{"compound": "SrPb5Te6", "space_group": "C2/m, #12", "system": "(010)-plane biaxial strain: +4.5%, cell clamped out of plane", "method": "HSE06", "calculated min. direct gap [eV]": 1.627}
{"compound": "Ti3RhCo2", "space_group": "P4/mmm, #123", "method": "PET-OMat-S (machine-learned potential)", "K_0 [GPa]": 158}
{"compound": "chalcopyrite beryllium silicon nitride", "method": "HSE06", "calculated energy gap [eV]": 4.9}
{"compound": "InCuSe2", "space_group": "R-3m, #166", "system": "in the YCuSe2 lattice", "method": "SCAN", "remark": "doubtful: the gap is so narrow that the bands may be crossed or inverted", "calculated min. direct gap [eV]": 0.279, "experiment": "unstrained InCuSe2 (chalcopyrite, I-42d): band gap = 1.04 eV"}
{"compound": "TaSi2", "space_group": "Cmcm", "method": "r2SCAN", "density of states within about 0.2 eV of the Fermi energy [states/eV per atom]": 0.369}
{"compound": "Pt3S2O2Te2", "space_group": "Cm, #8", "method": "PBEsol", "formation energy per atom [eV/atom]": -0.3}
{"compound": "Sn5Ge4Si3", "space_group": "P3m1", "method": "LAK", "remark": "doubtful: it includes the strain energy of another functional's geometry", "formation energy per atom [eV/atom]": 0.2}
{"compound": "WMo2C3", "space_group": "Cm, #8", "method": "r2SCAN", "density of states within about 0.2 eV of the Fermi energy [states/eV per atom]": 0.182, "free-carrier plasma energy averaged over all directions [eV]": 3.828, "direction-averaged ρλ [10⁻¹⁶ Ω m²]": 19.71}
{"compound": "MnCo2Ge", "space_group": "Fm-3m", "method": "rev-vdW-DF2+SOC", "calculated energy gap [eV]": 0.0, "experiment": "band gap = 0 eV (L21 Heusler, metallic, no gap)"}
{"compound": "GaAlSb2", "space_group": "P3m1, #156", "method": "WC", "mean atomic volume [Å³ per atom]": 29}
{"compound": "Pb2Zn3S2Te3", "space_group": "R3m, #160", "method": "LDA", "mean atomic volume [Å³ per atom]": 30}
{"compound": "Sb2O2S", "space_group": "P21/m", "method": "rVV10", "mean atomic volume [Å³ per atom]": 21}
{"compound": "Mg3Ir2Cu", "space_group": "Cmmm", "method": "r2SCAN+rVV10", "mean atomic volume [Å³ per atom]": 15}
{"compound": "zinc-blende CdTe", "space_group": "F-43m", "system": "+2% biaxial strain in the (111) plane, other dimensions held", "method": "WC", "strain energy E_s [meV atom⁻¹]": 7.367, "average of the two in-plane principal stresses (tension taken as positive) [GPa]": 1.793}
{"compound": "ScZrNi4Al2", "space_group": "P-6m2, #187", "method": "HSE12s+SOC", "calculated energy gap [eV]": 0.0}
{"compound": "AgCuCo2O4", "space_group": "P-6m2, #187", "system": "in the AgCuFe2O4 lattice", "method": "PET-OMat-S (machine-learned potential)", "wavenumber of the lowest-lying optical phonon at the Brillouin zone centre (negative if imaginary) [cm⁻¹]": 50.86}
{"compound": "HfNb2O7", "space_group": "Pa-3, #205", "method": "PET-OMAD-S+D3(BJ) (machine-learned potential)", "K_0 [GPa]": 46}
{"compound": "Ta3W2Ti", "space_group": "P4/mmm, #123", "method": "EAM (force field)", "remark": "without LO-TO splitting", "highest Γ-point phonon frequency [cm⁻¹]": 241}
{"compound": "La3PS2", "space_group": "C2/m, #12", "method": "PBEsol", "mean atomic volume [Å³ per atom]": 25}
{"compound": "Si3CGe2", "space_group": "I-4m2", "method": "PBEsol", "remark": "doubtful: two programs disagree under PBEsol", "wavenumber of the lowest-lying optical phonon at the Brillouin zone centre (negative if imaginary) [cm⁻¹]": 83.58}
{"compound": "LiBaP", "space_group": "P4/nmm, #129", "method": "SevenNet-l3i5 (machine-learned potential)", "modulus of rigidity (Hill average) [GPa]": 23.37, "Hill-averaged Young's modulus [GPa]": 57.57, "elastic tensor component C11 [GPa]": 73.57, "elastic tensor component C12 [GPa]": 15.54, "elastic tensor component C13 [GPa]": 23.31, "elastic tensor component C33 [GPa]": 52.14}
{"compound": "YRhCuSi2", "space_group": "I-4m2, #119", "method": "PBEsol", "mean atomic volume [Å³ per atom]": 16}
{"compound": "Ca4BaTe5", "space_group": "I4/mmm", "system": "on the lattice of Ca4PbTe5", "method": "HSE06", "calculated min. direct gap [eV]": 2.014}
{"compound": "V3Al", "space_group": "P4/mmm, #123", "method": "LDA", "density of states within about 0.4 eV of the Fermi energy [states/eV per atom]": 0.840}